Computed values

PBEsol on HSE06 bands with spin–orbit coupling predicts that LiMgGaO3 [Imm2] has an orientation-averaged electron mobility at room temperature of 238.6 cm2/V·s.
PBEsol on HSE06 bands with spin–orbit coupling predicts that Mg<sub>2</sub>ZnO<sub>3</sub> [#139] (uniaxially strained by +0.8% along [001]) has an orientation-averaged electron mobility at room temperature of 269.7 cm2/V·s, a μ<sub>n</sub> (∥ stress, 300 K) of 254.9 cm2/V·s and a mean electron mobility transverse to the applied stress at room temperature of 277.1 cm2/V·s.
PBEsol on HSE06 bands with spin–orbit coupling gives AlB<sub>2</sub>N<sub>3</sub> [#8] (at 4 GPa) an orientation-averaged electron mobility at room temperature of 97.26 cm2/V·s.
PBEsol on HSE06 bands with spin–orbit coupling gives InSbS<sub>4</sub> [#82] an orientation-averaged electron mobility at room temperature of 66.26 cm2/V·s, a μ<sub>e</sub>,ab (300 K) of 68.71 cm2/V·s and a c-axis component of the electron mobility tensor at room temperature of 61.35 cm2/V·s.
PBEsol on HSE06 bands with spin–orbit coupling predicts that chalcopyrite AgGaSe<sub>2</sub> [#122] has an orientation-averaged electron mobility at room temperature of 967.3 cm2/V·s, a μ<sub>e</sub>,ab (300 K) of 938.4 cm2/V·s, a c-axis component of the electron mobility tensor at room temperature of 1025 cm2/V·s, a one-third of the trace of the hole mobility tensor at room temperature of 93.19 cm2/V·s, a μ<sub>h</sub> in the basal plane at room temperature of 75.11 cm2/V·s and a hole drift mobility μ<sub>p</sub> (∥ c, T = 300 K) of 129.3 cm2/V·s.
PBEsol on HSE06 bands with spin–orbit coupling gives LiTiRuAs [F-43m] an orientation-averaged electron mobility at room temperature of 65.94 cm2/V·s and a one-third of the trace of the hole mobility tensor at room temperature of 71.81 cm2/V·s.
PBEsol on HSE06 bands with spin–orbit coupling gives SnSiO<sub>4</sub> [#65] an orientation-averaged electron mobility at room temperature of 321.9 cm2/V·s, a mean mobility of electrons parallel to the strained plane at room temperature of 288.4 cm2/V·s and a μ<sub>n</sub> (300 K, normal to strain plane) of 388.7 cm2/V·s.
PBEsol on HSE06 bands with spin–orbit coupling gives YTlSe<sub>3</sub> [#160] an orientation-averaged electron mobility at room temperature of 247.0 cm2/V·s, a μ<sub>e</sub>,ab (300 K) of 219.4 cm2/V·s, a c-axis component of the electron mobility tensor at room temperature of 302.2 cm2/V·s, a one-third of the trace of the hole mobility tensor at room temperature of 37.20 cm2/V·s, a μ<sub>h</sub> in the basal plane at room temperature of 24.08 cm2/V·s and a hole drift mobility μ<sub>p</sub> (∥ c, T = 300 K) of 63.45 cm2/V·s.
PBEsol on HSE06 bands with spin–orbit coupling gives CdI2-type SiS<sub>2</sub> an orientation-averaged electron mobility at room temperature of 95.62 cm2/V·s, a μ<sub>e</sub>,ab (300 K) of 137.9 cm2/V·s, a c-axis component of the electron mobility tensor at room temperature of 11.13 cm2/V·s, a one-third of the trace of the hole mobility tensor at room temperature of 49.11 cm2/V·s, a μ<sub>h</sub> in the basal plane at room temperature of 71.36 cm2/V·s and a hole drift mobility μ<sub>p</sub> (∥ c, T = 300 K) of 4.599 cm2/V·s.
PBEsol on HSE06 bands with spin–orbit coupling gives GeSiC<sub>2</sub> [#115] (remark: doubtful) an orientation-averaged electron mobility at room temperature of 1397 cm2/V·s, a μ<sub>e</sub>,ab (300 K) of 1051 cm2/V·s, a mean mobility of electrons parallel to the strained plane at room temperature of 1051 cm2/V·s, a one-third of the trace of the hole mobility tensor at room temperature of 399.1 cm2/V·s, a μ<sub>h</sub> in the basal plane at room temperature of 401.8 cm2/V·s and a hole drift mobility μ<sub>p</sub> (∥ c, T = 300 K) of 393.7 cm2/V·s.
PBEsol on HSE06 bands with spin–orbit coupling gives NaYS2 [R-3m] an orientation-averaged electron mobility at room temperature of 39.27 cm2/V·s, a μ<sub>e</sub>,ab (300 K) of 43.13 cm2/V·s and a c-axis component of the electron mobility tensor at room temperature of 31.53 cm2/V·s.
PBEsol on HSE06 bands with spin–orbit coupling predicts that AlBN<sub>2</sub> [#31] has an orientation-averaged electron mobility at room temperature of 173.6 cm2/V·s and a one-third of the trace of the hole mobility tensor at room temperature of 54.86 cm2/V·s.
PBEsol on HSE06 bands with spin–orbit coupling gives chalcopyrite MgSiAs<sub>2</sub> [#122] an orientation-averaged electron mobility at room temperature of 494.4 cm2/V·s, a μ<sub>e</sub>,ab (300 K) of 535.5 cm2/V·s, a c-axis component of the electron mobility tensor at room temperature of 412.2 cm2/V·s, a one-third of the trace of the hole mobility tensor at room temperature of 433.3 cm2/V·s, a μ<sub>h</sub> in the basal plane at room temperature of 331.2 cm2/V·s and a hole drift mobility μ<sub>p</sub> (∥ c, T = 300 K) of 637.6 cm2/V·s.
PBEsol on HSE06 bands with spin–orbit coupling predicts that CaZn<sub>3</sub>O<sub>4</sub> [#115] has an orientation-averaged electron mobility at room temperature of 175.1 cm2/V·s, a μ<sub>e</sub>,ab (300 K) of 176.9 cm2/V·s and a c-axis component of the electron mobility tensor at room temperature of 171.4 cm2/V·s.
PBEsol on HSE06 bands with spin–orbit coupling gives SnS [#36] an orientation-averaged electron mobility at room temperature of 140.4 cm2/V·s and a one-third of the trace of the hole mobility tensor at room temperature of 144.4 cm2/V·s. Experimentally, SnS (Pnma) has an electron mobility of 8.3 cm²/(V s) (polycrystal, n-type, grain-boundary scattering present) and a hole mobility of 90 cm²/(V s) (295 K).
PBEsol on HSE06 bands with spin–orbit coupling gives ZrPtGe [#216] an orientation-averaged electron mobility at room temperature of 65.54 cm2/V·s and a one-third of the trace of the hole mobility tensor at room temperature of 180.7 cm2/V·s.
PBEsol on HSE06 bands with spin–orbit coupling gives HfSnO<sub>4</sub> [#65] (-0.75% biaxial strain parallel to (100)) an orientation-averaged electron mobility at room temperature of 180.0 cm2/V·s, a mean mobility of electrons parallel to the strained plane at room temperature of 181.4 cm2/V·s and a μ<sub>n</sub> (300 K, normal to strain plane) of 177.1 cm2/V·s.
PBEsol on HSE06 bands with spin–orbit coupling predicts that KNaZn<sub>2</sub>P<sub>2</sub> [#164] has an orientation-averaged electron mobility at room temperature of 443.8 cm2/V·s, a μ<sub>e</sub>,ab (300 K) of 517.3 cm2/V·s, a c-axis component of the electron mobility tensor at room temperature of 297.0 cm2/V·s, a one-third of the trace of the hole mobility tensor at room temperature of 66.89 cm2/V·s, a μ<sub>h</sub> in the basal plane at room temperature of 96.90 cm2/V·s and a hole drift mobility μ<sub>p</sub> (∥ c, T = 300 K) of 6.876 cm2/V·s.
PBEsol on HSE06 bands with spin–orbit coupling predicts that ZnGaAsS [#160] (+0.75% biaxial strain parallel to (0001)) has an orientation-averaged electron mobility at room temperature of 1171 cm2/V·s, a mean mobility of electrons parallel to the strained plane at room temperature of 1176 cm2/V·s, a μ<sub>n</sub> (300 K, normal to strain plane) of 1160 cm2/V·s, a one-third of the trace of the hole mobility tensor at room temperature of 266.8 cm2/V·s, an average hole mobility in the strained plane at room temperature of 373.6 cm2/V·s and a hole mobility μ<sub>h</sub> normal to the plane of strain at room temperature of 53.24 cm2/V·s.
PBEsol on HSE06 bands with spin–orbit coupling gives GaAl<sub>2</sub>P<sub>3</sub> [#156] an orientation-averaged electron mobility at room temperature of 435.7 cm2/V·s, a μ<sub>e</sub>,ab (300 K) of 432.8 cm2/V·s, a c-axis component of the electron mobility tensor at room temperature of 441.6 cm2/V·s, a one-third of the trace of the hole mobility tensor at room temperature of 132.5 cm2/V·s, a μ<sub>h</sub> in the basal plane at room temperature of 156.5 cm2/V·s and a hole drift mobility μ<sub>p</sub> (∥ c, T = 300 K) of 84.46 cm2/V·s.
PBEsol on HSE06 bands with spin–orbit coupling predicts that B3 MgTe has an orientation-averaged electron mobility at room temperature of 436.3 cm2/V·s, a mean mobility of electrons parallel to the strained plane at room temperature of 436.3 cm2/V·s, a μ<sub>n</sub> (300 K, normal to strain plane) of 436.3 cm2/V·s, a one-third of the trace of the hole mobility tensor at room temperature of 30.56 cm2/V·s, an average hole mobility in the strained plane at room temperature of 30.56 cm2/V·s and a hole mobility μ<sub>h</sub> normal to the plane of strain at room temperature of 30.56 cm2/V·s.
PBEsol on HSE06 bands with spin–orbit coupling predicts that Sr<sub>2</sub>AuSb [#225] has an orientation-averaged electron mobility at room temperature of 332.1 cm2/V·s and a one-third of the trace of the hole mobility tensor at room temperature of 398.4 cm2/V·s.
PBEsol on HSE06 bands with spin–orbit coupling predicts that InGa<sub>2</sub>AlP<sub>4</sub> [#111] has an orientation-averaged electron mobility at room temperature of 329.6 cm2/V·s, a μ<sub>e</sub>,ab (300 K) of 362.8 cm2/V·s, a c-axis component of the electron mobility tensor at room temperature of 263.4 cm2/V·s, a one-third of the trace of the hole mobility tensor at room temperature of 167.0 cm2/V·s, a μ<sub>h</sub> in the basal plane at room temperature of 157.8 cm2/V·s and a hole drift mobility μ<sub>p</sub> (∥ c, T = 300 K) of 185.5 cm2/V·s.
PBEsol on HSE06 bands with spin–orbit coupling predicts that RuAsP [#31] (+3% biaxial strain parallel to (001)) has an orientation-averaged electron mobility at room temperature of 90.63 cm2/V·s, a mean mobility of electrons parallel to the strained plane at room temperature of 112.1 cm2/V·s, a μ<sub>n</sub> (300 K, normal to strain plane) of 47.62 cm2/V·s, a one-third of the trace of the hole mobility tensor at room temperature of 390.4 cm2/V·s, an average hole mobility in the strained plane at room temperature of 273.1 cm2/V·s and a hole mobility μ<sub>h</sub> normal to the plane of strain at room temperature of 625.2 cm2/V·s.